Calculations on FeCoPdNi in Pmmm with LAK yield a net magnetic moment μ of 1.48 μB/atom. Experiment gives FeCoPdNi (alloy, Fm-3m) a saturation moment per atom of 1.453 μB (50 K, isothermal magnetization). With PBE+U, we obtain for the nickel rhodium fluoride NiRh2F8 in P2_1/c a net magnetic moment μ of 0.26 μB/atom. With SCAN, we obtain for SbFeO2F2 in C2/c (under 8 GPa) a net magnetic moment μ of 0.00 μB/atom. With LDA (VWN), we obtain for FeCoNi2 in R-3m (-1.5% biaxial strain in the (0001) plane, other dimensions held) a net magnetic moment μ of 1.25 μB/atom. With DFT (LDA), we obtain for RbFeCl3 in P63/mmc (+1% biaxial strain in the (0001) plane) a net magnetic moment μ of 0.80 μB/atom. With DFT-PBEsol, we obtain for Mn2NiCuSb2 in R3m (+1.6% uniaxial strain along [0001]) a net magnetic moment μ of 1.43 μB/atom. Calculations on CaRuO3 (calcium ruthenium trioxide) in Imma with revPBE yield a net magnetic moment μ of 0.38 μB/atom. With PBEsol+U, we obtain for MgCo7O8 in P3m1 (+1.5% uniaxial strain along [0001], other dimensions held) (remark: not the ground state) a net magnetic moment μ of 1.31 μB/atom. Calculations on the strontium scandium rhenium oxide Sr2ScReO6 in Fm-3m (+2.25% (001) biaxial strain) with optB86b-vdW (remark: doubtful) yield a net magnetic moment μ of 0.09 μB/atom. With LAK, we obtain for the barium titanium vanadium oxide Ba2TiVO6 in P4/mmm a net magnetic moment μ of 0.10 μB/atom. Calculations on Fe2PtNi9 intermetallic in P4/mmm with DFT-PBEsol yield a net magnetic moment μ of 0.94 μB/atom. Calculations on LuNi5Sn intermetallic in Pnma with DFT-PBE yield a net magnetic moment μ of 0.00 μB/atom. With DFT-PBEsol, we obtain for L10 NiFe in P4/mmm (+1% uniaxial strain along [100]) a net magnetic moment μ of 1.59 μB/atom. As measured, unstrained NiFe (alloy, Fm-3m) has a saturation moment per atom of 1.64 μB (magnetic induction). Calculations on spinel iron chromite (under biaxial strain of +2% in the (001) plane, other dimensions fixed) with r2SCAN+rVV10 yield a net magnetic moment μ of 0.29 μB/atom. As measured, unstrained FeCr2O4 (spinel, Fd-3m) has a saturation moment per atom of 0.11 μB. Calculations on HfTi2VO8 in Cmmm (+1.6% biaxial strain in the (010) plane) with SCAN yield a net magnetic moment μ of 0.08 μB/atom. Calculations on FeTe2 (iron ditelluride) in P-3m1 with DFT (LDA) (remark: not the ground state) yield a net magnetic moment μ of 0.42 μB/atom. Calculations on the lanthanum manganese tin oxide La3MnSnO8 in Cmcm with DFT (r2SCAN) yield a net magnetic moment μ of 0.15 μB/atom. With DFT-PBE, we obtain for Fe4Pd2PtNi in C2/m a net magnetic moment μ of 1.63 μB/atom. With DFT-PBEsol, we obtain for a nanosheet of VBr3 (vanadium(III) bromide) (both in-plane lattice constants changed by +1.5%) a net magnetic moment μ of 0.50 μB/atom. With DFT-PBEsol, we obtain for cubic Laves phase Mg2Gd a net magnetic moment μ of 0.00 μB/atom. With PBE+U, we obtain for the potassium nickel indium fluoride KNiInF6 in Imma a net magnetic moment μ of 0.00 μB/atom. With DFT-PBEsol, we obtain for Mn3Li3SbO8 in C2/m a net magnetic moment μ of 0.20 μB/atom. Calculations on K4PtNi intermetallic in R-3m ([1-100] axis strained uniaxially by +2%) with DFT-PBEsol yield a net magnetic moment μ of 0.00 μB/atom. Calculations on FeNbS4 in P-6m2 with PBE+D3(BJ) yield a net magnetic moment μ of 0.24 μB/atom. With DFT-PBE, we obtain for the chromium manganese silicide Cr3MnSi4 in R3 (+0.8% (0001) biaxial strain) (remark: doubtful) a net magnetic moment μ of 0.37 μB/atom. Calculations on Co (cobalt) in I4/mmm with DFT-PBE yield a net magnetic moment μ of 1.73 μB/atom. Experiment gives Co (P63/mmc) a saturation moment per atom of 1.72 μB (from saturation magnetisation). With DFT-PBEsol, we obtain for LiNbO3-type manganese titanate (under 2.5 GPa) a net magnetic moment μ of 1.00 μB/atom. Calculations on L12 Fe3Ga in Pm-3m (-2.4% uniaxial strain along [001]) with DFT (LDA) yield a net magnetic moment μ of 1.61 μB/atom. With DFT-PBEsol, we obtain for the iron scandium oxide FeScO3 in R32 a net magnetic moment μ of 0.00 μB/atom. With DFT-PBE, we obtain for the magnesium manganese telluride MgMnTe2 in P-4m2 ([001] axis strained uniaxially by +1.2%) a net magnetic moment μ of 0.00 μB/atom. Calculations on MnSe (manganese selenide) in I-4m2 (lattice parameters set to MnS values) with SCAN yield a net magnetic moment μ of 0.00 μB/atom. With DFT (r2SCAN), we obtain for RhCo intermetallic in R-3m (+3% (0001) biaxial strain) a net magnetic moment μ of 1.47 μB/atom.